SbSe2 in C2/m, +3% biaxial strain in the (001) plane, other dimensions held
functional: rev-vdW-DF2
computed band-gap energy: 0.55 eV

B-type yttria, +4.5% biaxial strain in the (010) plane, other dimensions held
functional: GW (G₀W₀@HSE06)
computed band-gap energy: 5.89 eV
experiment: unstrained Y2O3 (bixbyite, Ia-3): band gap 5.5 eV

orthorhombic Ti<sub>5</sub>MoFe<sub>6</sub> in Immm, +2.4% uniaxial strain along [100]
functional: DFT-r2SCAN
remark: doubtful
computed band-gap energy: 0.00 eV

monoclinic Sb<sub>2</sub>O<sub>3</sub> (antimony(III) oxide) in P2<sub>1</sub>/m, at 6 GPa
functional: r2SCAN+D4
computed band-gap energy: 2.63 eV
experiment: Sb2O3 (senarmontite, Fd-3m) at ambient pressure: band gap 4.2 eV